Sr3SiO5 (P4/ncc) by PBEsol ΔSCF, scaled to measurement -> estimated energy of Ce³⁺'s lowest 4f-5d absorption 2.88 eV
LaOI (#139) by PBEsol ΔSCF, scaled to measurement -> estimated energy of Ce³⁺'s lowest 4f-5d absorption 3.30 eV
LiSr4B3N6 (Im-3m) by PBEsol ΔSCF, scaled to measurement -> estimated energy of Ce³⁺'s lowest 4f-5d absorption 2.79 eV
LiCaMgSiN3 (C2/m) by PBEsol ΔSCF, scaled to measurement -> estimated energy of Ce³⁺'s lowest 4f-5d absorption 2.47 eV